AM05 gives hexagonal Mg<sub>7</sub>Ti (space group P-6m2) ((0001) biaxial strain, ε = +1.5%) a total magnetic moment per atom of 0.17 Bohr magnetons per atom.
GGA-PBEsol predicts that rhombohedral ordered LiTa<sub>0.5</sub>Nb<sub>0.5</sub>O<sub>3</sub> (space group R3) ((10-10) biaxial strain, ε = +2.25%) has a V/N of 11.4 Å³ per atom.
GGA-PBE gives monoclinic PdIr<sub>3</sub>Ge<sub>2</sub>Si<sub>2</sub> (space group Pm) a ρ<sub>calc</sub> of 11.91 g/cm³, an average distance from each atom to its closest neighbor of 2.450 Å, a cell length a of 5.571 Å, a unit cell dimension b of 3.507 Å, a c-axis length of 6.309 Å and a ∠(a, c) of the conventional cell of 90.52 deg.
PBEsol+D3 gives trigonal GaAl<sub>2</sub>P<sub>3</sub> (space group P3m1) ((0001) biaxial strain, ε = -1.6%) a reciprocal of the direction-averaged inverse hole effective mass of 0.296 m0.
r²SCAN gives GeSi7 (space group Pmm2) (+3% shear strain between [100] and [010]) a CBM effective mass of 0.27 m0.
r²SCAN gives hexagonal Ba<sub>3</sub>P (space group P6<sub>3</sub>/mcm) (pressure: 6 GPa) (remark: without LO-TO splitting) a top zone-centre optical mode of 280 cm^-1.
GGA-PBEsol predicts that rock-salt lead selenide has a V/N of 28.3 Å³ per atom. As measured, it has a volume of 28.45 Å³/atom (120 K, diffraction).
rSCAN gives a free-standing 2D crystal of ScFeCl<sub>6</sub> (isotropic in-plane strain of +2%) a highest spin magnetic moment among all atomic sites of 3.956 μ_B.
PET-OMat-S (machine-learned potential) gives trigonal GaAl<sub>2</sub>PAs<sub>2</sub> (space group P3m1) ((0001) in-plane biaxial strain of +2%, no out-of-plane cell relaxation) a strain-induced change in total energy of 9.421 meV per atom and an average in-plane stress (σ<sub>xx</sub> + σ<sub>yy</sub>)/2 (tensile > 0) of 3.179 GPa.
GGA-PBEsol gives monoclinic As<sub>3</sub>Sb (space group Pm) (+0.8% strain applied along the [001] axis) (remark: doubtful) a maximum distance from Sb to its first-shell neighbors of 3.063 Å.
GGA-PBEsol predicts that orthorhombic perovskite barium titanate (+3% uniaxial deformation along [010], cell otherwise fixed) (remark: without LO-TO splitting) has a top zone-centre optical mode of 524 cm^-1. In the lab, unstrained BaTiO3 (Amm2) shows a highest zone-centre phonon of 532 cm⁻¹ (Raman scattering).
GGA-PBE gives Mg12LuMn4Al12 (space group I-42m) a total magnetic moment per atom of 0.00 Bohr magnetons per atom.
GGA-PBEsol gives tetragonal cupric oxide (space group P4<sub>2</sub>/mmc) a V/N of 10.8 Å³ per atom. Experiment gives CuO (C2/c) a volume of 10.13 Å³/atom (diffraction).
GGA-PBEsol gives Mg2ScTa (space group Pmm2) a bulk modulus B<sub>0</sub> of 74 GPa.
r²SCAN predicts that a sheet of MgSn3O4 has a CBM effective mass of 0.76 m0.
PET-MAD-S 1.6 (machine-learned potential) gives tetragonal CsKAgTlCl<sub>6</sub> (space group P4/nmm) (remark: without LO-TO splitting) a top zone-centre optical mode of 252 cm^-1.
GGA-PBEsol predicts that 15R-SiC (space group R3m) (+1% uniaxial strain along [0001], other dimensions held) has a theoretical smallest valence-to-conduction band gap at the same k-point of 3.138 eV. Experimentally, unstrained SiC (cubic, F-43m) has a smallest direct gap of 6.0 eV (300 K).
r²SCAN predicts that a free-standing 2D crystal of magnesium scandium selenide has an electron affinity (EA) of 4.11 eV.
DFT-LDA gives h-boron nitride (space group P6<sub>3</sub>/mmc) (+1.5% strain applied along the [1-100] axis) a V/N of 8.6 Å³ per atom. Experimentally, unstrained BN (P63/mmc) has a volume of 9.04 Å³/atom (diffraction).
PBE+D3(BJ) gives ZrSnS3Se (space group P3m1) (on the lattice of TiSnS3Se) (remark: doubtful: the gap is so narrow that the bands may be crossed or inverted) a theoretical smallest valence-to-conduction band gap at the same k-point of 1.070 eV.
HSE06@PBE predicts that rhombohedral ordered Ga<sub>0.5</sub>Al<sub>0.5</sub>N (space group R-3m) (pressure: 6 GPa) has a theoretical smallest valence-to-conduction band gap at the same k-point of 4.402 eV.
GGA-PBE gives tetragonal vanadium(II) fluoride (space group P4<sub>2</sub>/mnm) ((001) biaxial strain, ε = -1%) (remark: without LO-TO splitting) a top zone-centre optical mode of 466 cm^-1.
GGA-PBE gives rhombohedral ordered Sc<sub>0.5</sub>Al<sub>0.5</sub>N (space group R-3m) ((10-10) biaxial strain, ε = +2.4%) (remark: doubtful) a CBM effective mass of 0.40 m0.
PBE+D3(BJ) predicts that CaSnF4 (space group P4/nmm) has a theoretical E<sub>g</sub> of 3.48 eV.
GFN1-xTB (tight binding) gives trigonal ordered Sn<sub>0.25</sub>Si<sub>1.25</sub>Ge<sub>0.5</sub>C (space group P3m1) (-1.2% strain applied along the [1-100] axis) an average DOS within approximately ±0.4 eV of the Fermi level of 0.134 states/eV per atom, a strain-induced change in total energy of 1.416 meV per atom and a σ (uniaxial, tension positive) of -2.190 GPa.
GGA-PBEsol gives Nb5CN4 (space group R-3m) an average DOS within approximately ±0.2 eV of the Fermi level of 0.428 states/eV per atom.
DFT-LDA gives Hf5ZrN6 (space group P2/m) (-0.5% uniaxial strain along [010]) an average DOS within approximately ±0.4 eV of the Fermi level of 0.288 states/eV per atom.
GGA-PBE predicts that SnF2 (space group P42/mnm) (remark: doubtful) has a total energy with respect to the P41212 structure of 79.95 meV per atom.
r²SCAN predicts that trigonal Hf<sub>3</sub>Nb<sub>3</sub>C<sub>4</sub> (space group P3m1) has a cell length a of 3.216 Å, a c-axis length of 15.79 Å, a ρ<sub>calc</sub> of 10.12 g/cm³, an average distance from each atom to its closest neighbor of 2.207 Å, a shortest bond length from Nb to its first coordination sphere of 2.169 Å and a maximum distance from Nb to its first-shell neighbors of 2.172 Å.
AM05 gives rhombohedral BiRuSc<sub>2</sub>O<sub>6</sub> (space group R3) a total magnetic moment per atom of 0.10 Bohr magnetons per atom.
GGA-PBE predicts that Al2AsSb (space group P3m1) has a theoretical E<sub>g</sub> of 0.28 eV.
DFT-LDA gives a free-standing 2D crystal of GeTiO<sub>3</sub> an electron affinity (EA) of 4.13 eV.